crystal; symmetry; expt.; method; V/N [A^3/atom]
TiSnS2Se2; P2/m; -; PBE+D3(BJ); 21.9
anti-CdCl2-type Cs2O; R-3m; volume 33.10 Å³/atom (diffraction); SevenNet-l3i5+D3(BJ) (machine-learned potential); 34.4
rutile MoO2; P42/mnm; volume 11.02 Å³/atom (diffraction); CHGNet 0.3.0 (machine-learned potential); 12.2
Co2Pt3CuAl6; Pmm2; -; PBEsol; 13.1
TiNiGe; Pnma; -; PBE; 14.0
PdNiAu2; P4/mmm; -; EAM (force field); 14.9
Sn2Ge6Se7S; Cm; -; rev-vdW-DF2; 24.0
cubic antiperovskite Ca3GeO; Pm-3m; volume 21.14 Å³/atom (diffraction); SevenNet-0 (machine-learned potential); 21.3
Co3ZnSi5; P3m1; -; PBE; 13.3
Ba2CaMoO6; Fm-3m; volume 14.71 Å³/atom (diffraction); PET-OMAD-S (machine-learned potential); 14.5
Cd4ZnTe5; Imm2; -; PET-MAD-S 1.6 (machine-learned potential); 33.8
In4AsSb3; Amm2; -; PBE; 34.8
Nb3V; Fm-3m; -; PBE; 17.0
TiS; P-6m2; TiS (R-3m): volume 14.86 Å³/atom (diffraction); LDA; 14.0
Cd2SO; P4/mmm; -; RPBE; 18.1
InBN2; Cm; -; optB88-vdW; 10.4
FePtNi2; Pmmm; -; PBEsol; 11.9
beta-SbO2; C2/c; volume 12.66 Å³/atom (diffraction); r2SCAN; 12.8
AgBr; F-43m; AgBr (Fm-3m): volume 24.04 Å³/atom (diffraction); PBEsol; 28.9
cubic CsPbF3; -; volume 21.77 Å³/atom (diffraction); PBE; 23.5
In3GaAl2P6; P1; -; r2SCAN; 22.9
HfZrN2; P2/m; -; PBEsol; 11.6
LaI3; R-3; -; PET-MAD-S 1.6+D3(BJ) (machine-learned potential); 48.2
PdNiGeSi; Pmm2; -; PBE; 14.2
SnPtS2Se2; C2/m; -; PBE+D3(BJ); 22.5
Mn3Sn; P63/mmc; volume 15.77 Å³/atom (diffraction); PBE; 13.9
AlCu; P4/mmm; AlCu (C2/m): volume 14.03 Å³/atom (diffraction); PBEsol; 13.0
4H-SiC; P63mc; SiC (51-layer polytype, R3m): volume 10.34 Å³/atom (diffraction); LDA; 10.2
TiO2(B); C2/m; TiO2 (P42/mnm): volume 10.39 Å³/atom (diffraction); revPBE; 12.4
Fe3Co; Cmmm; -; PBEsol; 11.0
Mg2SnGeO6; Cm; -; rigid-ion Morse (force field); 11.9
Ni3Al4; C2/m; -; EAM (force field); 13.9